[WC] hexagonal YAgAs (space group P6_3/mmc, #194): volume = 20.5 Å³/atom
[r²SCAN] monoclinic ordered Si0.25Ge0.75O2 (space group C2/m, #12): volume = 8.9 Å³/atom
[r²SCAN] alpha-FeSi2: volume = 12.2 Å³/atom; vs experiment: volume = 12.47 Å³/atom (diffraction)
[MACE-MPA-0 (machine-learned potential)] trigonal CsTaTeO6 (space group P312, #149): volume = 19.3 Å³/atom
[SevenNet-l3i5 (machine-learned potential)] tetragonal Mg2Sc2Zr (space group I4/mmm, #139) (remark: doubtful: it relaxed to a cell whose proportions differ from the given one's by over 8%): volume = 24.4 Å³/atom
[TM] hexagonal MgCu5 (space group P-62m, #189): volume = 12.2 Å³/atom
[r²SCAN] ScHf3Ti2 (space group Amm2): volume = 20.9 Å³/atom
[HSE06] rhombohedral SrSbO3 (space group R-3, #148): volume = 14.3 Å³/atom
[r2SCAN+SOC] tetragonal Mg2PtZn (space group P4/mmm, #123): volume = 16.1 Å³/atom
[PBEsol] monoclinic Pb4SnS5 (space group C2/m, #12): volume = 25.3 Å³/atom
[rVV10] TaWTi2S8 (space group P3m1): volume = 19.6 Å³/atom
[r²SCAN] NbIr5 (space group Cmmm): volume = 14.7 Å³/atom
[PET-OMat-S (machine-learned potential)] tetragonal Ni2CuIn (space group P4/mmm, #123): volume = 13.3 Å³/atom
[optB88-vdW] monoclinic ordered BBr0.5I2.5 (space group Pm, #6), under 4 GPa pressure: volume = 28.9 Å³/atom
[PBEsol] tetragonal Cs2HfBr5I (space group I4mm, #107), uniaxial [110] strain of -1%: volume = 36.3 Å³/atom
[HISS] orthorhombic Ba2Cd2Au4ZnCu (space group C222, #21): volume = 24.6 Å³/atom
[HSEsol] Ti6Nb3Ni2Pd (space group Cmmm): volume = 15.3 Å³/atom
[vdW-DF3-opt2] orthorhombic KAgCu2Br4 (space group I222, #23): volume = 27.1 Å³/atom
[r2SCAN+D3(BJ)] rhombohedral Nb3ReS8 (space group R3m, #160): volume = 18.7 Å³/atom
[PBEsol] hexagonal AgCu2Sn2 (space group P-6m2, #187): volume = 19.0 Å³/atom
[PBEsol] rhombohedral CsNa2LaI6 (space group R3, #146): volume = 43.8 Å³/atom
[HSE06] L10 MnPt: volume = 15.2 Å³/atom; vs experiment: volume = 14.66 Å³/atom (diffraction)
[PET-OMAD-S (machine-learned potential)] orthorhombic NaAlSTe (space group I2_12_12_1, #24): volume = 26.8 Å³/atom
[PBEsol] TiTaAl6 (space group P4/mmm): volume = 15.6 Å³/atom